First-principles data

We ran PBEsol on ZrTi2Ni2Si3 [Pm] and found that its V/N is 14.3 A^3/atom.
We ran PBE on wurtzite InN [P63mc] (+1.5% biaxial strain in the (0001) plane, other dimensions held) and found that its average nearest-neighbor distance ⟨dNN⟩ is 2.203 angstrom, its minimum distance from N to its nearest neighbors is 2.203 angstrom and its longest N bond length in the first coordination shell is 2.204 angstrom.
We ran PET-OMat-S (machine-learned potential) on ZrTiN2 [R-3m] ((0001) plane strained biaxially by +1%) and found that its energy relative to the unstrained structure is 2.736 meV/atom and its average in-plane normal stress (+ tensile, − compressive) is 4.012 GPa.
We ran PBEsol on a sheet of HfMoS4 and found that its lattice parameter a is 3.286 angstrom, its b is 5.812 angstrom, its average nearest-neighbor distance ⟨dNN⟩ is 2.437 angstrom, its z_max − z_min of the atomic positions is 3.165 angstrom, its minimum distance from S to its nearest neighbors is 2.409 angstrom and its longest S bond length in the first coordination shell is 2.567 angstrom.
We ran PBE on Fe2MnNiB4 [Pm] and found that its DOS within ~0.2 eV of EF is 0.384 states/eV per atom, its spin polarization near EF is -44.60 % and its maximum local spin moment is 1.617 μ_B.
When CoPdGe2 [P21] (keeping the RuPdGe2 lattice) is calculated with LDA, the DOS within ~0.2 eV of EF is 0.518 states/eV per atom.
We ran PBE on cubic lead titanate [Pm-3m] (starting symmetry: Pmmm) and found that its formation enthalpy is -2.27 eV atom⁻¹. When PbTiO3 (macedonite, P4mm) is measured, the formation enthalpy is -1198.7 kJ/mol (298.15 K).
When Ga2PAs [Cm] (-3% biaxial (100) strain at constant perpendicular cell length) is calculated with r²SCAN, the average electron effective mass is 0.35 mₑ.
We ran PBE+D3 on beta-gallium(II) sulfide ((0001) plane strained biaxially by +3%) (remark: without LO-TO splitting) and found that its maximum zone-center phonon frequency (no LO-TO splitting) is 344 cm⁻¹. In the lab, unstrained GaS (hexagonal layered, P63/mmc) shows a highest zone-centre phonon of 360 cm⁻¹ (300 K, Raman spectroscopy).
We ran PET-OMat-S (machine-learned potential) on Zr2SiGe [Pmmm] (remark: without LO-TO splitting) and found that its maximum zone-center phonon frequency (no LO-TO splitting) is 321 cm⁻¹.
When TaMoSe3Te [P3m1] is calculated with SCAN (remark: doubtful: it includes the strain energy of another functional's geometry), the formation enthalpy is -0.58 eV atom⁻¹.
We ran HSE06@PBE on hexagonal cadmium selenide and found that its calculated bandgap is 1.45 eV. In the lab, it shows a band gap of 1.74 eV (300 K).